Computed values

BaAc2O4 (R-3m); r2SCAN+rVV10; volume: 19 Å³ per atom
Zn14InGa3O20 (Cmc21); r²SCAN; volume: 12 Å³ per atom
InVO4 (I41/amd); r²SCAN; volume: 12 Å³ per atom [observed: InVO4 (Cmcm): volume 13.53 Å³/atom (diffraction)]
LaNiO3 (P63/mmc); r²SCAN; volume: 11 Å³ per atom [observed: LaNiO3 (R-3c): volume 11.25 Å³/atom (diffraction)]
Ag16Hg8PdGe8S31 (P1); r2SCANh; volume: 23 Å³ per atom
BaPtSn (P213); r²SCAN; volume: 30 Å³ per atom
Li7MgSi8O7N9 (P1); r2SCAN+rVV10; volume: 10 Å³ per atom
BaMg4Si2 (P42/mnm); r²SCAN; volume: 24 Å³ per atom
In3GaSnSe3S (Pa-3); r2SCAN+rVV10; volume: 27 Å³ per atom
MgB2C2 (P2221); PBEsol; volume: 9 Å³ per atom
CeSc6In9(BO3)16 (R-3); HSE06; volume: 10 Å³ per atom
CuHgSi3P5 (C2); HSE06; volume: 19 Å³ per atom
HP1-SiS2 (P21/c); r²SCAN; volume: 24 Å³ per atom [observed: SiS2 (I-42d): volume 21.34 Å³/atom (diffraction)]
Ta4Mo3PtC2N4 (P-6m2); PBEsol; volume: 11 Å³ per atom
Ti3W(PO4)6 (R3); r2SCAN+U+rVV10; volume: 13 Å³ per atom
Lu3Bi2O5Cl5 (P21/m); PBE0; volume: 20 Å³ per atom